Within M06-SX, GeTe in C2/m, No. 12 is found to have a calculated band gap of 0.00 eV. In experiments on GeTe (amorphous), the optical gap is 0.7 eV (298 K, Tauc extrapolation, optical absorption).
Within LDA+SOC, the (110) surface of NpSe in Fm-3m (8.0 Å film) is found to have a calculated band gap of 0.00 eV.
Pt3NiAl4 in P4/mmm was studied in HSE06, where its calculated band gap equals 0.00 eV.
Within r²SCAN+SOC, Zr2CuZn6 in P-3m1 is found to have a calculated band gap of 0.00 eV.
BiAgOS in P4/nmm, No. 129 was studied in vdW-DF2, where its calculated band gap equals 0.61 eV. In the lab, it shows a band gap of 1.5 eV (tetragonal ZrSiCuAs type, powder, diffuse reflectance UV-Vis).
Au5Ag6Ga in Immm was studied in HISS, where its calculated band gap equals 0.00 eV.
NiMoTiHf in F-43m, No. 216 was studied in HSE06, where its calculated band gap equals 0.00 eV.
Within HSE06, the Ga2LaSr (010) surface in P2_1/m, No. 11 (d_slab = 8.7 Å) is found to have a calculated band gap of 0.00 eV.